Computed values

SrZrO3 (space group C2/m) was studied in r2SCAN, where its Bader volume averaged over Sr sites equals 17.9 Å3, its Bader volume averaged over Zr sites equals 10.7 Å3 and its Bader volume averaged over O sites equals 16.0 Å3. Ho$_{6}$Zn$_{23}$ (space group Fm$\bar{3}$m) was studied in r2SCAN, where its Re ε$_{r}$ at 633 nm wavelength equals -4.3 and its ε″(633 nm) equals 25. Within HSE06, CrSnAsO$_{6}$ (space group P4$_{2}$nm) is found to have a calculated bandgap of 3.6 eV. Within r2SCAN shifted to the HSE06 gap, MgMoO4 (space group P2/c) is found to have a refractive index n (λ → ∞) of 2.16, an optical dielectric constant of 4.67, a refractive index n (λ = 589 nm) of 2.25, a double refraction at long wavelengths of 0.058, an optical birefringence at 589 nm of 0.051 and a V-number of 18. In experiments on MgMoO4 (C2/m), the refractive index is 1.84 (powder, at 589 nm, greatest principal value, grain immersion in white light).